DFT-HSE06 gives Cl substituting for F in ScF3 (Pm-3m) (1 in 24) a substitution energy of 3.12 eV.
rev-vdW-DF2 gives the O_i× defect in monoclinic S3 Te1 Zn4 (Cm) (32-atom cell, from the pure elements) (remark: doubtful: it includes the strain energy of another functional's geometry) a defect formation energy of -0.52 eV.
DFT-r2SCAN gives rhombohedral lanthanum yttrium scandium oxide (La2YScO6) (R3) a bulk modulus of 131 GPa.
optB88-vdW gives ST12 elemental silicon a volume of 18.6 Å³ per atom. In experiments on Si (Fd-3m), the volume is 20.02 Å³/atom (diffraction).